First-principles data

Calculations on Li3GdSb2 in P-3m1 with DFT-r2SCAN yield a volume of 22 Å3/atom.
Calculations on GdI6Ir in C2, #5 with r2SCAN+rVV10 yield a volume of 38 Å3/atom.
Calculations on AlAs2Cs2Tl in Ibam, #72 with r2SCAN+rVV10 yield a volume of 33 Å3/atom.
Calculations on CmTiO3 in Pnma, #62 with r2SCAN+U yield a volume of 12 Å3/atom.
With DFT-r2SCAN, we obtain for Ga3Ge in P6_3/mmc, #194 a volume of 18 Å3/atom.
Calculations on GaITe in Pmn2_1, #31 with r2SCAN+rVV10 yield a volume of 35 Å3/atom.
Calculations on MnRh3Al2 in P-3m1 with DFT-r2SCAN yield a volume of 13 Å3/atom.
Calculations on η-AuSn4 in Ccce, #68 with DFT-r2SCAN yield a volume of 25 Å3/atom. In experiments on AuSn4 (Aea2), the volume is 24.84 Å³/atom (diffraction).
With DFT-r2SCAN, we obtain for Ag5Mg2Pd in Pbam, #55 a volume of 17 Å3/atom.
Calculations on K2Np2VS6 in C2/m with r2SCAN+rVV10 yield a volume of 26 Å3/atom.
With r2SCAN+rVV10, we obtain for Cl4Cs2I2Sn in I4/mmm, #139 a volume of 35 Å3/atom.
Calculations on BiO4Y in P2_1/c, #14 with DFT-r2SCAN yield a volume of 13 Å3/atom.
Calculations on BaPaS6Ta in P-31c, #163 with r2SCAN+rVV10 yield a volume of 28 Å3/atom.
With DFT-r2SCAN, we obtain for CuMnNi4 in P2_1/m, #11 a volume of 11 Å3/atom.
Calculations on C8H18Cl2N6O4Pt in P-1, #2 with r2SCAN+rVV10 yield a volume of 9 Å3/atom. When it is measured, the volume is 9.93 Å³/atom (293 K, diffraction).
Calculations on AgAl3Pd2 in P4/mmm, #123 with DFT-r2SCAN yield a volume of 15 Å3/atom.
Calculations on Cu5S4Y in Immm, #71 with DFT-r2SCAN yield a volume of 16 Å3/atom.
Calculations on Si6Ta3V7 in P-62m, #189 with DFT-r2SCAN yield a volume of 14 Å3/atom.
With r2SCAN+rVV10, we obtain for BaPtSb2 in Cmcm, #63 a volume of 28 Å3/atom.
With r2SCAN+rVV10, we obtain for Ba2LaLiTe4 in P2/m, #10 a volume of 38 Å3/atom.
Calculations on Cr3Mg2S8Y in R-3m, #166 with DFT-r2SCAN yield a volume of 20 Å3/atom.
Calculations on ordered Ba0.75Sr0.25CoO3 in Pm, #6 with r2SCAN+U yield a volume of 13 Å3/atom.
With DFT-r2SCAN, we obtain for LaY2Zr in R3m, #160 a volume of 31 Å3/atom.
With r2SCAN+rVV10, we obtain for EuSb2Zr in R-3m, #166 a volume of 29 Å3/atom.
Calculations on AlB2Ni6 in Immm, #71 with DFT-r2SCAN yield a volume of 10 Å3/atom.
With DFT-r2SCAN, we obtain for Mn13Si2 in P-1 a volume of 13 Å3/atom.
Calculations on Cr5Fe7Y in Imm2, #44 with DFT-r2SCAN yield a volume of 14 Å3/atom.
With DFT-r2SCAN, we obtain for IrTi2V in Fm-3m, #225 a volume of 15 Å3/atom.
Calculations on I8Na2Sn3 in C2/m, #12 with r2SCAN+rVV10 yield a volume of 40 Å3/atom.
Calculations on Ga3N3Sc4Y2 in C2/c, #15 with DFT-r2SCAN yield a volume of 16 Å3/atom.
Calculations on CsRbKH3 in P21/m with r2SCAN+rVV10 yield a volume of 27 Å3/atom.
With DFT-r2SCAN, we obtain for Y4CoAg in C2/c a volume of 26 Å3/atom.